## C1 Ge2 Si1 (Pmm2, no. 25), at 7.5 GPa
GGA-PBEsol results
lattice parameter a: 3.475 Å
b: 3.504 Å
c lattice constant: 15.34 Å
mass per unit volume: 4.945 g/cc
mean distance to the closest neighbouring atom: 2.111 Å
smallest first-neighbour distance of silicon: 2.261 Å

## N3 Nb1 Zr2 (Immm, no. 71)
GGA-PBE results
lattice parameter a: 3.211 Å
b: 4.528 Å
c lattice constant: 9.635 Å
mass per unit volume: 7.525 g/cc
mean distance to the closest neighbouring atom: 2.255 Å

## Au3 Eu1 Si1 (P4/nmm, no. 129)
PBE+U results
lattice parameter a: 6.384 Å
c lattice constant: 5.334 Å

## Al3 Ni2 Pt1 (Fmm2, no. 42), uniaxial strain ε = -2.4% along [100]
r²SCAN results
lattice parameter a: 4.625 Å
b: 8.339 Å
c lattice constant: 8.211 Å
mass per unit volume: 8.252 g/cc
mean distance to the closest neighbouring atom: 2.399 Å
smallest first-neighbour distance of aluminum: 2.418 Å

## half-Heusler DyPtBi
GGA-PBE results
lattice parameter a: 6.779 Å
mass per unit volume: 12.08 g/cc
mean distance to the closest neighbouring atom: 2.935 Å
smallest first-neighbour distance of dysprosium: 2.935 Å
longest Dy bond length in the first coordination shell: 2.935 Å
experiment: a = 6.644 Å (single crystal)

## S2 Se1 Zn3 (C222, no. 21)
GGA-PBE results
lattice parameter a: 3.836 Å
b: 6.762 Å
c lattice constant: 8.866 Å
mass per unit volume: 4.899 g/cc
mean distance to the closest neighbouring atom: 2.417 Å
smallest first-neighbour distance of sulfur: 2.399 Å

## In1 Sb1 Se1 Te2, isolated sheet
GGA-PBE results
lattice parameter a: 4.253 Å
mean distance to the closest neighbouring atom: 2.924 Å
thickness excluding van der Waals radii: 6.963 Å
smallest first-neighbour distance of selenium: 2.842 Å
longest Se bond length in the first coordination shell: 2.842 Å

## La2 Ni1 Se6 Si1 (P4/mmm, no. 123), at 5 GPa
GGA-PBEsol results
lattice parameter a: 4.683 Å
c lattice constant: 9.428 Å
mass per unit volume: 6.733 g/cc
mean distance to the closest neighbouring atom: 2.508 Å
average distance from the Se site to its 2 nearest neighbors: 2.347 Å

## Mo₂GaC MAX phase (P6₃/mmc, no. 194), ε_biax = +0.75% in the (0001) plane
GGA-PBEsol results
lattice parameter a: 3.058 Å
c lattice constant: 12.96 Å
mass per unit volume: 8.660 g/cc
mean distance to the closest neighbouring atom: 2.263 Å
smallest first-neighbour distance of molybdenum: 2.105 Å
longest Mo bond length in the first coordination shell: 2.105 Å
experiment: unstrained Mo2GaC (P63/mmc): a = 3.01, c = 13.18 Å (powder), density = 8.79 g/cm³ (theoretical density from lattice parameters)

## Mo1 Te4 W1 (P6̄m2, no. 187), at 4 GPa
rev-vdW-DF2 results
lattice parameter a: 3.474 Å
c lattice constant: 13.49 Å
mass per unit volume: 9.304 g/cc
mean distance to the closest neighbouring atom: 2.714 Å

## BaPbO2 (Pma2), +3% uniaxial strain along [100]
rev-vdW-DF2 results
lattice parameter a: 5.399 Å
b: 5.550 Å
c lattice constant: 5.408 Å
mass per unit volume: 7.718 g/cc
mean distance to the closest neighbouring atom: 2.363 Å
smallest first-neighbour distance of oxygen: 2.244 Å

## Cs4 F1 P1 (Pmn2₁, no. 31)
GGA-PBEsol results
lattice parameter a: 5.677 Å
b: 8.675 Å
c lattice constant: 10.70 Å
mass per unit volume: 3.664 g/cc
mean distance to the closest neighbouring atom: 3.013 Å
smallest first-neighbour distance of phosphorus: 3.445 Å